First-principles data

With r2SCAN+D4, we obtain for GaGeBr$_{5}$ (P$\bar{1}$) a lowest zone-center optical phonon frequency of 26 1/cm and a maximum zone-center phonon frequency with LO-TO splitting of 319 1/cm.
With r2SCAN meta-GGA, we obtain for WBa$_{3}$B$_{2}$O$_{9}$ (Cm) a calculated smallest direct band-gap energy E$_{g}$,dir of 3.85 eV.
With r2SCAN meta-GGA, we obtain for TaUK$_{2}$O$_{6}$ (Fm$\bar{3}$m) a site magnetic moment (max.) of 0.90 μ_B, a μ$_{0M}$ of 0.00 T and an energy gain of the FM state over the most stable alternative spin configuration of -1 meV per magnetic atom.
Calculations on Ca$_{2}$BaSb$_{2}$ (P$\bar{3}$m1) with diffusion Monte Carlo on cohesion (with LDA's fixed nodes) yield a DMC cohesive energy of 3.40 eV per atom.
Calculations on Ca2BN2F (P4/nmm) with r2SCAN meta-GGA yield a formation energy per atom of -2.0 eV per atom.
With r2SCAN+rVV10, we obtain for Tl$_{3}$Cs$_{2}$I$_{7}$ (P4/mmm) a ρ of 5.21 g/cm^3, a decomposition energy (negative if stable) of 40 meV/atom and a cohesive energy of 2.51 eV per atom.
Calculations on silver indium disulfide (R$\bar{3}$m) with r2SCAN meta-GGA yield a formation energy per atom of -0.5 eV per atom.
Calculations on K$_{2}$Cs$_{2}$OI$_{2}$ (I4/mmm) with HSE06 hybrid DFT yield a calculated VBM–CBM gap of 2.7 eV.
With r2SCAN meta-GGA, we obtain for Mn2Zn2N (P4/mmm) a formation energy per atom of -0.1 eV per atom.
Calculations on NaSbSe2 (R-3m) with r2SCAN+rVV10 yield a magnetization M of 0.0 Bohr magnetons per atom.
With r2SCAN meta-GGA, we obtain for Ba$_{2}$CO$_{2}$F$_{4}$ (C2/m) a formation energy per atom of -3.2 eV per atom.
Calculations on BePdF6 (P-1) with r2SCAN+rVV10 yield an elastic shear modulus of 23 GPa and a tensile modulus of 55 GPa.
With r2SCAN meta-GGA, we obtain for Zr3Ge (Cmcm) a ρ of 6.75 g/cm^3, a decomposition energy (negative if stable) of 56 meV/atom, a cohesive energy of 5.79 eV per atom and an electronic density of states at the Fermi level N(E$_{F}$) of 0.93 per eV per atom.
With r2SCAN+U, we obtain for FeCoCa$_{2}$O$_{6}$ (R$\bar{3}$) a site magnetic moment (max.) of 3.08 μ_B, a μ$_{0M}$ of 0.77 T and an energy gain of the FM state over the most stable alternative spin configuration of 23 meV per magnetic atom.
Calculations on niobium(IV) bromide (C2/m) with r2SCAN+rVV10 yield a cell volume per atom of 29 Å3/atom. In the lab, it shows a volume of 28.93 Å³/atom (298 K, diffraction).
With r2SCAN+rVV10, we obtain for Mg$_{4}$KAs$_{2}$P (R$\bar{3}$m) a ρ of 2.73 g/cm^3, a decomposition energy (negative if stable) of 40 meV/atom and a cohesive energy of 3.01 eV per atom.
With GGA-PBE, we obtain for In$_{3}$ScY$_{2}$ (P$\bar{3}$m1) an elastic shear modulus of 19.1 GPa.
Calculations on Mn$_{4}$P$_{2}$Se (Pmmn) with r2SCAN meta-GGA yield a calculated VBM–CBM gap of 0.5 eV.
Calculations on Co$_{2}$CaO$_{4}$ (P2$_{1}$/m) with r2SCAN+rVV10 yield a formation energy per atom of -2.0 eV per atom.
Calculations on Ga$_{2}$CoY (Cmmm) with r2SCAN meta-GGA yield a cell volume per atom of 18 Å3/atom.
With r2SCAN+U, we obtain for ramsdellite MnO2 (Pnma) an elastic shear modulus of 84 GPa and a tensile modulus of 212 GPa.
Calculations on Rb4MnSe3 (Cc) with GGA-PBE yield a cell volume per atom of 44 Å3/atom.
Calculations on TlLu2CuS4 (Cmcm) with r2SCAN+rVV10 yield a low-frequency dielectric constant of 18.
Calculations on NaSeO$_{3}$ (P2$_{1}$/m) with r2SCAN meta-GGA yield a ρ of 3.10 g/cm^3, a decomposition energy (negative if stable) of 48 meV/atom and a cohesive energy of 3.63 eV per atom.
With r2SCAN meta-GGA, we obtain for Eu$_{2}$Ge$_{2}$O$_{7}$ (C2/m) a ρ of 5.75 g/cm^3, a decomposition energy (negative if stable) of 38 meV/atom and a cohesive energy of 5.39 eV per atom.
With HSE06 hybrid DFT, we obtain for Cu9O2(PO4)4(OH)2 (P-1) a calculated smallest direct band-gap energy E$_{g}$,dir of 3.66 eV.
Calculations on Sr2Cu2O5 (Pmma) with r2SCAN meta-GGA yield a magnetization M of 0.0 Bohr magnetons per atom.
Calculations on Pd$_{4}$Ir$_{10}$P$_{5}$ (P4/mmm) (NSP calculation) with r2SCAN meta-GGA yield a calculated VBM–CBM gap of 0.0 eV.
With HSE06 hybrid DFT, we obtain for Tc$_{2}$SrBaO$_{6}$ (P6$_{3}$/mmc) a magnetization M of 0.0 Bohr magnetons per atom.
Calculations on SrCu2SiSe4 (Ama2) with HSE06 hybrid DFT yield a magnetization M of 0.0 Bohr magnetons per atom.
With HSE06 hybrid DFT, we obtain for Fe$_{2}$AgOF$_{5}$ (Imm2) a site magnetic moment (max.) of 3.89 μ_B, a μ$_{0M}$ of 0.00 T and an energy gain of the FM state over the most stable alternative spin configuration of -201 meV per magnetic atom.
With GGA-PBE, we obtain for PtTa$_{3}$B$_{4}$ (P$\bar{6}$m2) a formation energy per atom of -0.7 eV per atom.